BaPdMoO6 (space group P312) by r2SCAN -> phonon contribution to the Helmholtz free energy (T = 50 K) 65 meV atom⁻¹, phonon contribution to the Helmholtz free energy (T = 100 K) 62 meV atom⁻¹, phonon contribution to the Helmholtz free energy (T = 200 K) 51 meV atom⁻¹, phonon contribution to the Helmholtz free energy (T = 298 K) 32 meV atom⁻¹, phonon contribution to the Helmholtz free energy (T = 600 K) -62 meV atom⁻¹, phonon contribution to the Helmholtz free energy (T = 1000 K) -241 meV atom⁻¹
orthorhombic Cu₂MgSiSe₂S₂ (space group No. 42) by r2SCAN + spin-orbit coupling -> intrinsic Seebeck coefficient along the a axis at 900 K -522 μV K⁻¹, intrinsic Seebeck coefficient along the b axis at 900 K -650 μV K⁻¹, thermopower S (undoped, c direction, 900 K) -750 μV K⁻¹
monoclinic Li₂B₂O₄(OH)₄ (space group No. 14) by r2SCAN+rVV10 -> atomic volume 8 Å^3/atom; vs measured: volume 8.73 Å³/atom (diffraction)
orthorhombic ZnAlCrS₄ (space group No. 74) by r2SCAN -> u_rms(Zn) along a at 298 K 0.089 Å, r.m.s. amplitude of vibration of zinc parallel to the b axis at 298 K 0.087 Å, r.m.s. amplitude of thermal vibration of Zn along the c-axis at T = 298 K 0.088 Å, u_rms(Al) along a at 298 K 0.080 Å, r.m.s. amplitude of vibration of aluminum parallel to the b axis at 298 K 0.087 Å, r.m.s. amplitude of thermal vibration of Al along the c-axis at T = 298 K 0.083 Å
orthorhombic BaSi₂ (space group No. 62) by r2SCAN -> Ba-projected ⟨ωph⟩ 77 cm^-1, Si-projected ⟨ωph⟩ 249 cm^-1
tetragonal ScSn₂ (space group No. 141) by r2SCAN -> ħω_p 4.3 eV, rms Fermi velocity 0.56 ×10⁶ m/s, logarithmic average phonon frequency ω_log 13 meV, root-mean-square phonon energy ħω_2 weighted by electron–phonon coupling 16 meV, λ⟨(ħω)²⟩ 130 meV², median phonon energy weighted by α²F(ω)/ω 13 meV
tetragonal InTe (space group I4/mcm), holes by HSE06 + spin-orbit coupling -> thermopower at 600 K for a doping level of 1e+18 cm⁻³ -46 μV K⁻¹, thermopower at 600 K for a doping level of 1e+19 cm⁻³ 96 μV K⁻¹, thermopower at 600 K for a doping level of 1e+20 cm⁻³ 92 μV K⁻¹
monoclinic Sr₂ScTaS₆ (space group No. 14), hole transport by HSE06 + spin-orbit coupling -> thermopower at room temperature for a doping level of 1e+18 cm⁻³ 458 μV K⁻¹, thermopower at room temperature for a doping level of 1e+19 cm⁻³ 266 μV K⁻¹, thermopower at room temperature for a doping level of 1e+20 cm⁻³ 109 μV K⁻¹, thermopower at room temperature for a doping level of 1e+21 cm⁻³ 48 μV K⁻¹